Simulation summary

TM run on Fr2AgBiBr2Cl4 (I4/mmm) finished: formation enthalpy = -1.41 eV/atom
r²SCAN run on Ba4Li3AgAs4 (Imm2) finished: average volume per atom = 27.4 Å^3/atom
r2SCAN+rVV10 run on ZrIrAl (P63/mmc) finished: calculated electronic band gap = 0.00 eV
OFR2 run on Pd3B (P6322) finished: average volume per atom = 13.1 Å^3/atom [expt.: Pd3B (Pnma): volume = 12.49 Å³/atom (diffraction)]
GGA-PBEsol run on Sn4SiGe3 (R3m) finished: average volume per atom = 28.2 Å^3/atom
PBEsol+DMFT run on YHfRuIr (I4/mmm) finished: largest screened d-shell local moment in the paramagnetic phase = 0.083 μ_B, max. instantaneous d moment = 1.451 μ_B, quasiparticle mass enhancement = 1.071
GFN1-xTB (tight binding) run on AlAs, +3.6% [001]/[110] shear strain finished: elastic strain energy = 3.319 meV/atom, shear stress = 1.364 GPa
GGA-PBEsol run on Ti3W3Al2C4 (P-3m1) finished: near-Fermi-level density of states (DOS, window half-width ≈ 0.4 eV) = 0.419 states/eV per atom, Hill-averaged shear modulus GH = 134.1 GPa, isotropic Young's modulus in the Voigt–Reuss–Hill (VRH) scheme = 331.0 GPa, c11 = 382.8 GPa, c12 = 130.0 GPa, c13 = 122.2 GPa